DFT results

| Formula | Space group | experiment | Theory | Calculated E<sub>gap</sub> [eV] |
|---|---|---|---|---|
| rhombohedral Sr<sub>4</sub>PtO<sub>6</sub> | No. 167 | - | HSE06 hybrid DFT | 3.96 |
| trigonal GaHfSe<sub>3</sub> | No. 164 | - | r2SCAN+rVV10 | 0.50 |
| olivine-type Ca<sub>2</sub>GeS<sub>4</sub> | - | - | r2SCAN meta-GGA | 2.97 |
| rhombohedral Rb<sub>3</sub>TlSn<sub>4</sub>O<sub>6</sub> | No. 146 | - | HSE06 with spin-orbit coupling | 1.89 |
| SrMn2N4 | I422 | - | HSE06 hybrid DFT | 1.71 |
| tetragonal SrCe<sub>2</sub>O<sub>2</sub> | No. 139 | - | HSE06 hybrid DFT | 0.00 |
| rhombohedral Y<sub>3</sub>BiO<sub>6</sub> | No. 148 | - | HSE06 hybrid DFT | 3.84 |
| monoclinic CuMn<sub>2</sub>CrO<sub>6</sub> | No. 12 | - | r2SCAN+U | 0.74 |
| orthorhombic ordered Mg<sub>0.2</sub>Zn<sub>0.8</sub>O | No. 36 | Mg0.2Zn0.8O (wurtzite, P63mc): band gap 3.58 eV (film, 300 K, UV-Vis transmittance and reflectance) | HSE06 hybrid DFT | 2.99 |
| monoclinic HfGe(PO<sub>4</sub>)<sub>2</sub> | No. 5 | - | HSE06 hybrid DFT | 5.03 |
| Mg2FeRu3Os2Si8 | P-1 | - | HSE06 hybrid DFT | 0.39 |
| tetragonal Zn<sub>4</sub>BeS<sub>5</sub> | No. 119 | - | r2SCAN+rVV10 | 3.10 |
| cubic Li<sub>3</sub>TaO<sub>4</sub> (trilithium tantalate) | No. 217 | Li3TaO4 (alloy, Fm-3m): band gap 4.65 eV | G0W0 with spin-orbit coupling | 7.13 |
| monoclinic In<sub>8</sub>Ga<sub>7</sub>MoF<sub>32</sub> | No. 6 | - | HSE06 hybrid DFT | 3.19 |
| cubic Cd<sub>3</sub>BeSe<sub>4</sub> | No. 215 | - | HSE06 hybrid DFT | 2.12 |
| Al | Pm | Al (phase not stated): band gap 0 eV (a metal, no gap) | r2SCAN meta-GGA | 0.00 |